Simulation summary

B3PW91 gives Mg3Pb2HgS6 (magnesium lead mercury sulfide) in P3m1 a volume of 27 Å³/atom.
DFT-HSE06 predicts that Ta2ZrVN4 (tantalum zirconium vanadium nitride) in P4mm (remark: not the ground state; doubtful) has a density of states within about 0.2 eV of the Fermi level of 0.380 states/eV per atom.
HLE16 predicts that YInSe3 in R3m has a mean electron mass of 0.26 m_e.
SevenNet-0+D3(BJ) (machine-learned potential) gives CsCl-type H4NF a volume of 5 Å³/atom. In the lab, H4NF (P63mc) shows a volume of 10.17 Å³/atom (diffraction).